{"formula": "Nb4O5", "sg": "P42/nmc, no. 137", "case": "neutral O-site vacancy, O-rich chemical potentials", "xc": "r²SCAN", "formation energy [eV]": 4.52}
{"formula": "BiInTe2", "sg": "R-3m", "xc": "r²SCAN+rVV10", "density [g/cm³]": 7.28, "energy above competing phases [meV/atom]": 45, "cohesive energy [eV/atom]": 2.82, "states at Fermi level [per eV per atom]": 0.02}
{"formula": "ThSc2Mg", "sg": "P4/mmm", "xc": "r²SCAN", "formation energy [eV per atom]": -0.02}
{"formula": "C11b Hf2Cu (001) surface", "xc": "r²SCAN", "remark": "on (001), with the saddle 0.44 eV below the gas", "barrier to splitting gaseous H2O in r2SCAN [eV]": 0.00}
{"formula": "HgIn4Te3", "sg": "P2/c, no. 13", "xc": "r²SCAN+rVV10", "formation energy [eV per atom]": -0.29}
{"formula": "double perovskite Ba2YSbO6", "case": "H at an interstitial site", "xc": "derived from HSE06, and from the study of a defect (r²SCAN, against HSE06's band edges)", "formation energy of H⁺ at hydrogen's donor level [eV]": 2.65}
{"formula": "ZrPt2Si2", "sg": "I4/mmm, no. 139", "xc": "r²SCAN", "volume [Å³ per atom]": 16.0}
{"formula": "GeSiO4", "sg": "P3121, no. 152", "xc": "r²SCAN", "mean surface energy of the equilibrium shape [J/m²]": 1.02, "flatness of the equilibrium shape": 1.1, "elongation of the equilibrium shape": 1, "formation energy of a 5 nm particle [eV per atom]": -2.255}
{"formula": "Sc2Hf3N4", "sg": "P-3m1, no. 164", "case": "isolated Cu solute atom", "xc": "r²SCAN", "heat of solution of Cu [eV]": 2.65, "heat of solution of Cu at saturation [eV]": 3.18, "change of volume by one atom of Cu [Å³]": 11.0, "excess of the heat at saturation over that from the element [eV]": 0.54}
{"formula": "Mn5Fe (151) surface", "sg": "Cmmm, no. 65", "xc": "r²SCAN", "surface energy [J/m²]": 2.00}
{"formula": "BaCu3Si2", "sg": "Cmcm, no. 63", "xc": "revTPSS", "density [g/cm³]": 6.40, "states at Fermi level [per eV per atom]": 0.35}
{"formula": "Ti3Al2O", "sg": "P4132, no. 213", "xc": "r²SCAN+rVV10", "formation energy [eV per atom]": -1.31}
{"formula": "TiMnGe2", "sg": "Pbam, no. 55", "xc": "r²SCAN", "largest atomic moment [μB]": 2.67, "magnetisation [T]": 0.00, "size of the spin polarisation at Fermi level [%]": 0.00, "lead of parallel spins over the best other order [meV per magnetic atom]": -30}
{"formula": "Mn2Si", "sg": "P63/mmc, no. 194", "xc": "r²SCAN", "shear modulus [GPa]": 82, "Young's modulus [GPa]": 209}
{"formula": "Ca6Al2O (111) surface", "sg": "C2/m, no. 12", "xc": "r²SCAN", "remark": "perhaps lowered by a distortion", "surface energy [J/m²]": 0.60}
{"formula": "BiSiSe3", "sg": "P-31m", "xc": "r²SCAN+D3", "exfoliation energy [meV/Å²]": 17.2}
{"formula": "Rh3Pb2Sb", "sg": "P6/mmm, no. 191", "xc": "r²SCAN", "volume [Å³ per atom]": 20.5}
{"formula": "Rb2Se2", "sg": "P-62m", "xc": "r²SCAN+rVV10", "magnetic moment [μB per atom]": 0.00}
{"formula": "Dy2InTe", "sg": "Cmcm, no. 63", "xc": "r²SCAN+rVV10", "formation energy [eV per atom]": -1.14}
{"formula": "CaHgO2", "sg": "R-3m, no. 166", "xc": "r²SCAN+rVV10", "formation energy [eV per atom]": -1.82}
{"formula": "NaBa3Ir2O9", "sg": "P63/mmc, no. 194", "case": "neutral O-site vacancy", "xc": "r²SCAN", "change of the net moment by a vacancy [μB]": 0.00}
{"formula": "HfGe2O6", "sg": "C2/c, no. 15", "xc": "HSE06", "theoretical least direct gap [eV]": 5.93, "theoretical band gap with spin-orbit coupling [eV]": 5.90}
{"formula": "MgCl2·H2O", "sg": "Pnma, no. 62", "xc": "a hybrid's calculation of manganese's light (HSE06 ΔSCF on r²SCAN+U's structure, scaled to measurement)", "energy of Mn²⁺'s emission [eV]": 1.815}
{"formula": "CrSnAsO6", "sg": "P312", "xc": "r²SCAN+U", "formation energy [eV per atom]": -1.85}
{"formula": "L10 MgIn (101) surface", "xc": "r²SCAN+rVV10", "work function [eV]": 3.85}
{"formula": "C14 YRu2 (21-30) surface", "xc": "r²SCAN+rVV10", "surface energy [J/m²]": 2.31}
{"formula": "Hf5NbN6", "sg": "C2/m", "case": "(131) surface", "xc": "PBEsol", "work function [eV]": 2.43}
{"formula": "Mn5Fe3", "sg": "Cmmm, no. 65", "xc": "r²SCAN", "volume [Å³ per atom]": 12.7}
{"formula": "Ge2Se3", "sg": "R-3m, no. 166", "xc": "r²SCAN+rVV10", "volume [Å³ per atom]": 22.1}
{"formula": "BiInTe", "sg": "P-3m1", "case": "(01-13) surface", "xc": "the study of adsorption in HSE06+D4 (starting from r²SCAN+rVV10's structures)", "adsorption energy of O by HSE06+D4 [eV]": 0.77, "adsorption energy of S by HSE06+D4 [eV]": -0.28, "adsorption energy of O less that of S by HSE06+D4 [eV]": 1.043}
{"formula": "Ge2As2Se5", "sg": "P-3m1", "xc": "a fit to the RPA's screening (on r²SCAN's bands)", "inverse range of the screening [Å⁻¹]": 1.23}
{"formula": "LaGdAl4 (100) surface", "sg": "F-43m, no. 216", "xc": "r²SCAN", "work function [eV]": 3.18}